When wurtzite CdS (space group P63mc) is calculated with DFT-PBEsol, the V/N is 24.8 Å³ per atom. Measurements on it find a volume of 25.12 Å³/atom (diffraction).

When hcp Ir (space group P6_3/mmc) (-1% biaxial strain parallel to (0001)) is calculated with DFT (LDA), the V/N is 13.7 Å³ per atom. In experiments on unstrained Ir (Fm-3m), the volume is 14.15 Å³/atom (diffraction).